At the r2SCAN+DMFT at 600 K with no U on the anions and a fixed double counting level, MnP-type FeAs (Pnma) shows a daylight transmittance of a 10 nm film of the metal from dynamical mean-field theory of 23 %, an energy gap of the paramagnetic phase in the DMFT optical-response calculation of 0.0 eV, a conductivity spectral weight from 0 to 0.5 eV in DMFT, normalised to its band-theory value of 91 %, a DMFT-calculated linear absorption coefficient for 5000 nm light of 19.1 per μm, a reflectance at a wavelength of 5000 nm from dynamical mean-field theory of 77 % and a solar-weighted absorptance of a smooth, flat surface from dynamical mean-field theory of 49.1 %. Experimentally, it has a band gap of 0 eV (metallic, no gap).
At the r2SCAN+DMFT at 600 K with a fixed double counting level, FeMgGe (P4/nmm) shows a daylight transmittance of a 10 nm film of the metal from dynamical mean-field theory of 26 %, an energy gap of the paramagnetic phase in the DMFT optical-response calculation of 0.0 eV, a conductivity spectral weight from 0 to 0.5 eV in DMFT, normalised to its band-theory value of 74 %, a DMFT-calculated linear absorption coefficient for 5000 nm light of 18.3 per μm, a reflectance at a wavelength of 5000 nm from dynamical mean-field theory of 76 % and a solar-weighted absorptance of a smooth, flat surface from dynamical mean-field theory of 47.3 %.
At the r2SCAN+DMFT at 600 K with a fixed double counting level, Mn$_3$Ta (P3m1) shows a daylight transmittance of a 10 nm film of the metal from dynamical mean-field theory of 13 %, an energy gap of the paramagnetic phase in the DMFT optical-response calculation of 0.0 eV, a conductivity spectral weight from 0 to 0.5 eV in DMFT, normalised to its band-theory value of 92 %, a DMFT-calculated linear absorption coefficient for 5000 nm light of 29.4 per μm, a reflectance at a wavelength of 5000 nm from dynamical mean-field theory of 84 % and a solar-weighted absorptance of a smooth, flat surface from dynamical mean-field theory of 34.6 %.
At the r2SCAN+DMFT at 600 K with no U on the anions and a fixed double counting level, SrFe4As12 (Im-3) shows a daylight transmittance of a 10 nm film of the metal from dynamical mean-field theory of 17 %, an energy gap of the paramagnetic phase in the DMFT optical-response calculation of 0.0 eV, a conductivity spectral weight from 0 to 0.5 eV in DMFT, normalised to its band-theory value of 78 %, a DMFT-calculated linear absorption coefficient for 5000 nm light of 18.0 per μm, a reflectance at a wavelength of 5000 nm from dynamical mean-field theory of 77 % and a solar-weighted absorptance of a smooth, flat surface from dynamical mean-field theory of 51.1 %. Experimentally, SrFe4As12 (Im-3) has a band gap of 0 eV (filled skutterudite, a metal, no gap).
At the r2SCAN+DMFT at 600 K with no U on the anions and a fixed double counting level, V$_2$CoSe$_4$ (C2/m) (remark: as a metal, which may be false) shows a daylight transmittance of a 10 nm film of the metal from dynamical mean-field theory of 38 %, an energy gap of the paramagnetic phase in the DMFT optical-response calculation of 0.0 eV, a conductivity spectral weight from 0 to 0.5 eV in DMFT, normalised to its band-theory value of 68 %, a DMFT-calculated linear absorption coefficient for 5000 nm light of 17.3 per μm, a reflectance at a wavelength of 5000 nm from dynamical mean-field theory of 75 % and a solar-weighted absorptance of a smooth, flat surface from dynamical mean-field theory of 57.1 %.
According to PBEsol+DMFT at 600 K with no U on the anions, Co3In2O8 (C2/m) has a daylight transmittance of a 10 nm film of the metal from dynamical mean-field theory of 57 %, a conductivity spectral weight from 0 to 0.5 eV in DMFT, normalised to its band-theory value of 76 %, a solar-weighted absorptance of a smooth, flat surface from dynamical mean-field theory of 72.7 %, a DMFT-calculated linear absorption coefficient for 5000 nm light of 8.6 per μm, a reflectance at a wavelength of 5000 nm from dynamical mean-field theory of 54 % and an energy gap of the paramagnetic phase in the DMFT optical-response calculation of 0.0 eV.
According to r2SCAN+DMFT at 600 K with a fixed double counting, ErMn2Ge2 (I4/mmm) (remark: 4f levels left out) has a daylight transmittance of a 10 nm film of the metal from dynamical mean-field theory of 28 %, an energy gap of the paramagnetic phase in the DMFT optical-response calculation of 0.0 eV, a conductivity spectral weight from 0 to 0.5 eV in DMFT, normalised to its band-theory value of 58 %, a DMFT-calculated linear absorption coefficient for 5000 nm light of 17.8 per μm, a reflectance at a wavelength of 5000 nm from dynamical mean-field theory of 75 % and a solar-weighted absorptance of a smooth, flat surface from dynamical mean-field theory of 50 %.
At the r2SCAN+DMFT at 600 K with a fixed double counting level, WFeB (Pnma) shows a daylight transmittance of a 10 nm film of the metal from dynamical mean-field theory of 19 %, an energy gap of the paramagnetic phase in the DMFT optical-response calculation of 0.0 eV, a conductivity spectral weight from 0 to 0.5 eV in DMFT, normalised to its band-theory value of 78 %, a DMFT-calculated linear absorption coefficient for 5000 nm light of 31.3 per μm, a reflectance at a wavelength of 5000 nm from dynamical mean-field theory of 86 % and a solar-weighted absorptance of a smooth, flat surface from dynamical mean-field theory of 40.2 %.
According to r2SCAN+DMFT at 600 K with a fixed double counting, gamma2-Al$_8$Mn$_5$ (R3m) has a daylight transmittance of a 10 nm film of the metal from dynamical mean-field theory of 18 %, a conductivity spectral weight from 0 to 0.5 eV in DMFT, normalised to its band-theory value of 112 %, a DMFT-calculated linear absorption coefficient for 5000 nm light of 17.6 per μm, a reflectance at a wavelength of 5000 nm from dynamical mean-field theory of 76 % and a solar-weighted absorptance of a smooth, flat surface from dynamical mean-field theory of 43.3 %.
According to r2SCAN+DMFT at 600 K with a fixed double counting, FeMnZr (Amm2) has a daylight transmittance of a 10 nm film of the metal from dynamical mean-field theory of 15 %, an energy gap of the paramagnetic phase in the DMFT optical-response calculation of 0.0 eV, a conductivity spectral weight from 0 to 0.5 eV in DMFT, normalised to its band-theory value of 90 %, a DMFT-calculated linear absorption coefficient for 5000 nm light of 27.3 per μm, a reflectance at a wavelength of 5000 nm from dynamical mean-field theory of 83 % and a solar-weighted absorptance of a smooth, flat surface from dynamical mean-field theory of 33.4 %.
At the r2SCAN+DMFT at 600 K with a fixed double counting level, L10 PdFe shows a daylight transmittance of a 10 nm film of the metal from dynamical mean-field theory of 21 %, an energy gap of the paramagnetic phase in the DMFT optical-response calculation of 0.0 eV, a conductivity spectral weight from 0 to 0.5 eV in DMFT, normalised to its band-theory value of 41 %, a DMFT-calculated linear absorption coefficient for 5000 nm light of 31.2 per μm, a reflectance at a wavelength of 5000 nm from dynamical mean-field theory of 85 % and a solar-weighted absorptance of a smooth, flat surface from dynamical mean-field theory of 31.8 %.
At the r2SCAN+DMFT at 600 K with a fixed double counting level, Mn$_2$Er$_2$C$_3$ (C2/m) (remark: 4f levels left out) shows a daylight transmittance of a 10 nm film of the metal from dynamical mean-field theory of 28 %, an energy gap of the paramagnetic phase in the DMFT optical-response calculation of 0.0 eV, a conductivity spectral weight from 0 to 0.5 eV in DMFT, normalised to its band-theory value of 97 %, a DMFT-calculated linear absorption coefficient for 5000 nm light of 23.0 per μm, a reflectance at a wavelength of 5000 nm from dynamical mean-field theory of 81 % and a solar-weighted absorptance of a smooth, flat surface from dynamical mean-field theory of 50.5 %.
According to r2SCAN+DMFT at 600 K with no U on the anions and a fixed double counting, Heusler Ni2MnSb (Fm-3m) has a daylight transmittance of a 10 nm film of the metal from dynamical mean-field theory of 32 %, an energy gap of the paramagnetic phase in the DMFT optical-response calculation of 0.0 eV, a conductivity spectral weight from 0 to 0.5 eV in DMFT, normalised to its band-theory value of 86 %, a DMFT-calculated linear absorption coefficient for 5000 nm light of 28.4 per μm, a reflectance at a wavelength of 5000 nm from dynamical mean-field theory of 85 % and a solar-weighted absorptance of a smooth, flat surface from dynamical mean-field theory of 44.6 %.
According to r2SCAN+DMFT at 600 K with a fixed double counting, Fe3Co7 (C2/m) has a daylight transmittance of a 10 nm film of the metal from dynamical mean-field theory of 20 %, an energy gap of the paramagnetic phase in the DMFT optical-response calculation of 0.0 eV, a conductivity spectral weight from 0 to 0.5 eV in DMFT, normalised to its band-theory value of 62 %, a DMFT-calculated linear absorption coefficient for 5000 nm light of 40.7 per μm, a reflectance at a wavelength of 5000 nm from dynamical mean-field theory of 89 % and a solar-weighted absorptance of a smooth, flat surface from dynamical mean-field theory of 28 %.
At the r2SCAN+DMFT at 600 K with a fixed double counting level, InCo$_2$Zr$_2$ (P4/mbm) shows a daylight transmittance of a 10 nm film of the metal from dynamical mean-field theory of 21 %, an energy gap of the paramagnetic phase in the DMFT optical-response calculation of 0.0 eV, a conductivity spectral weight from 0 to 0.5 eV in DMFT, normalised to its band-theory value of 92 %, a DMFT-calculated linear absorption coefficient for 5000 nm light of 32.1 per μm, a reflectance at a wavelength of 5000 nm from dynamical mean-field theory of 86 % and a solar-weighted absorptance of a smooth, flat surface from dynamical mean-field theory of 40.6 %.
According to r2SCAN+DMFT at 600 K with a fixed double counting, L21 AlCrFe$_2$ has a daylight transmittance of a 10 nm film of the metal from dynamical mean-field theory of 16 %, an energy gap of the paramagnetic phase in the DMFT optical-response calculation of 0.0 eV, a conductivity spectral weight from 0 to 0.5 eV in DMFT, normalised to its band-theory value of 71 %, a DMFT-calculated linear absorption coefficient for 5000 nm light of 16.9 per μm, a reflectance at a wavelength of 5000 nm from dynamical mean-field theory of 74 % and a solar-weighted absorptance of a smooth, flat surface from dynamical mean-field theory of 34 %.
At the r2SCAN+DMFT at 600 K with a fixed double counting level, Mn$_2$WB$_4$ (Immm) shows a daylight transmittance of a 10 nm film of the metal from dynamical mean-field theory of 25 %, an energy gap of the paramagnetic phase in the DMFT optical-response calculation of 0.0 eV, a conductivity spectral weight from 0 to 0.5 eV in DMFT, normalised to its band-theory value of 72 %, a DMFT-calculated linear absorption coefficient for 5000 nm light of 35.7 per μm, a reflectance at a wavelength of 5000 nm from dynamical mean-field theory of 87 % and a solar-weighted absorptance of a smooth, flat surface from dynamical mean-field theory of 41.2 %.
According to r2SCAN+DMFT at 600 K with a fixed double counting, B2 FeRh (Pm-3m) has a daylight transmittance of a 10 nm film of the metal from dynamical mean-field theory of 16 %, an energy gap of the paramagnetic phase in the DMFT optical-response calculation of 0.0 eV, a conductivity spectral weight from 0 to 0.5 eV in DMFT, normalised to its band-theory value of 52 %, a DMFT-calculated linear absorption coefficient for 5000 nm light of 35.8 per μm, a reflectance at a wavelength of 5000 nm from dynamical mean-field theory of 87 % and a solar-weighted absorptance of a smooth, flat surface from dynamical mean-field theory of 27 %.
According to r2SCAN+DMFT at 600 K with a fixed double counting, GaCoFe (P-3m1) has a daylight transmittance of a 10 nm film of the metal from dynamical mean-field theory of 27 %, an energy gap of the paramagnetic phase in the DMFT optical-response calculation of 0.0 eV, a conductivity spectral weight from 0 to 0.5 eV in DMFT, normalised to its band-theory value of 82 %, a DMFT-calculated linear absorption coefficient for 5000 nm light of 22.7 per μm, a reflectance at a wavelength of 5000 nm from dynamical mean-field theory of 80 % and a solar-weighted absorptance of a smooth, flat surface from dynamical mean-field theory of 43 %.
At the r2SCAN+DMFT at 600 K with a fixed double counting level, ErFe6Ga6 (Immm) (remark: 4f levels left out) shows a daylight transmittance of a 10 nm film of the metal from dynamical mean-field theory of 23 %, an energy gap of the paramagnetic phase in the DMFT optical-response calculation of 0.0 eV, a conductivity spectral weight from 0 to 0.5 eV in DMFT, normalised to its band-theory value of 66 %, a DMFT-calculated linear absorption coefficient for 5000 nm light of 25.5 per μm, a reflectance at a wavelength of 5000 nm from dynamical mean-field theory of 81 % and a solar-weighted absorptance of a smooth, flat surface from dynamical mean-field theory of 42.1 %.
At the r2SCAN+DMFT at 600 K with a fixed double counting level, Ga$_5$Co$_4$Mn (P4/mmm) shows a daylight transmittance of a 10 nm film of the metal from dynamical mean-field theory of 35 %, an energy gap of the paramagnetic phase in the DMFT optical-response calculation of 0.0 eV, a conductivity spectral weight from 0 to 0.5 eV in DMFT, normalised to its band-theory value of 75 %, a DMFT-calculated linear absorption coefficient for 5000 nm light of 26.9 per μm, a reflectance at a wavelength of 5000 nm from dynamical mean-field theory of 84 % and a solar-weighted absorptance of a smooth, flat surface from dynamical mean-field theory of 47.7 %.
At the r2SCAN+DMFT at 600 K with a fixed double counting level, Ga$_3$Fe$_{14}$Tb$_2$C$_2$ (C2/m) (remark: 4f levels left out) shows a daylight transmittance of a 10 nm film of the metal from dynamical mean-field theory of 23 %, an energy gap of the paramagnetic phase in the DMFT optical-response calculation of 0.0 eV, a conductivity spectral weight from 0 to 0.5 eV in DMFT, normalised to its band-theory value of 90 %, a DMFT-calculated linear absorption coefficient for 5000 nm light of 25.5 per μm, a reflectance at a wavelength of 5000 nm from dynamical mean-field theory of 82 % and a solar-weighted absorptance of a smooth, flat surface from dynamical mean-field theory of 37 %.
At the r2SCAN+DMFT at 600 K with no U on the anions and a fixed double counting level, Mn$_7$GeN$_2$ (P4/mmm) shows a daylight transmittance of a 10 nm film of the metal from dynamical mean-field theory of 24 %, an energy gap of the paramagnetic phase in the DMFT optical-response calculation of 0.0 eV, a conductivity spectral weight from 0 to 0.5 eV in DMFT, normalised to its band-theory value of 57 %, a DMFT-calculated linear absorption coefficient for 5000 nm light of 22.0 per μm, a reflectance at a wavelength of 5000 nm from dynamical mean-field theory of 80 % and a solar-weighted absorptance of a smooth, flat surface from dynamical mean-field theory of 41.9 %.
According to r2SCAN+DMFT at 600 K with a fixed double counting, ErZrMn4Si4 (P4/mmm) (remark: 4f levels left out) has a daylight transmittance of a 10 nm film of the metal from dynamical mean-field theory of 27 %, an energy gap of the paramagnetic phase in the DMFT optical-response calculation of 0.0 eV, a conductivity spectral weight from 0 to 0.5 eV in DMFT, normalised to its band-theory value of 55 %, a DMFT-calculated linear absorption coefficient for 5000 nm light of 23.4 per μm, a reflectance at a wavelength of 5000 nm from dynamical mean-field theory of 81 % and a solar-weighted absorptance of a smooth, flat surface from dynamical mean-field theory of 46.4 %.